Q: What does HSE06 give for Ga2Si2O7 in C2/m?
A: The cell parameter a is 6.262 Å, the cell length b is 8.088 Å, the unit cell dimension c is 4.669 Å, the ρ is 4.473 g/cm³, the average nearest-neighbor distance is 1.673 Å and the conventional unit cell angle β is 105.0 deg.

Task: estimate the r2SCAN result for ilmenite-type zinc metastannate in R-3.
Answer: cell parameter a 5.299 Å and unit cell dimension c 14.06 Å
Measurements on it find a = 5.284, c = 14.091 Å (powder, X-ray diffraction).

Q: What does r2SCAN give for substitutional titanium on the silver site in chalcopyrite silver aluminium telluride (1 in 8)?
A: The cell parameter a is 6.393 Å, the unit cell dimension c is 12.11 Å, the mean dopant–neighbour distance over the 4 closest atoms is 2.784 Å and the relative change in volume per atom is 0.620 %.

Task: estimate the r2SCAN result for Co3Cu3Te8 in R-3m.
Answer: cell parameter a 7.567 Å and unit cell dimension c 19.00 Å

Task: estimate the PBEsol result for Cr substituting for Mn (site 2 of 2) in Mn6GaGe in P-6m2 (1 in 18) (remark: doubtful).
Answer: cell parameter a 5.025 Å, unit cell dimension c 4.102 Å, mean dopant–neighbour distance over the 12 closest atoms 2.546 Å and relative change in volume per atom 1.711 %

Q: What does HSE06 give for substitutional lead on the germanium site in CaMnGe2O7 in C2 (1 in 6)?
A: The cell parameter a is 6.829 Å, the cell length b is 8.374 Å, the unit cell dimension c is 4.790 Å, the mean dopant–neighbour distance over the 4 closest atoms is 2.047 Å and the relative change in volume per atom is 3.708 %.

Q: What does PBEsol give for MnCo3PtNi3 in Pmm2?
A: The cell parameter a is 3.522 Å, the cell length b is 3.570 Å and the unit cell dimension c is 7.153 Å.

Task: estimate the PBEsol result for PtAg15 in P-6m2.
Answer: cell parameter a 5.711 Å and unit cell dimension c 9.381 Å

Q: What does r²SCAN+rVV10 give for gallium(III) nitride (GaN) in P-6m2?
A: The cell parameter a is 3.204 Å, the ρ is 5.294 g/cm³, the average nearest-neighbor distance is 1.850 Å and the mean nearest-neighbour (NN) distance of gallium for a coordination number of 3 is 1.850 Å.
Measurements on GaN (wurtzite, P63mc) find a density of 6.15 g/cm³ (300 K).

Task: estimate the r2SCAN result for substitutional selenium on the sulfur site (site 1 of 8) in BeCdZn2S4 in Cm (1 in 16).
Answer: cell parameter a 25.35 Å, cell length b 3.798 Å, unit cell dimension c 6.609 Å, mean dopant–neighbour distance over the 4 closest atoms 2.499 Å and relative change in volume per atom 0.917 %

Q: What does r²SCAN+D3(BJ) give for substitutional tellurium on the selenium site (next to 1 Sn and 2 Zr) in ZrSnS2Se2 in C2/m (1 in 8)?
A: The cell parameter a is 25.36 Å, the cell length b is 3.733 Å, the unit cell dimension c is 6.594 Å, the mean dopant–neighbour distance over the 3 closest atoms is 2.923 Å and the relative change in volume per atom is 1.862 %.

Q: What does PBEsol give for Cd5B3O9Cl in Cm?
A: The cell parameter a is 8.176 Å, the cell length b is 15.99 Å and the unit cell dimension c is 3.481 Å.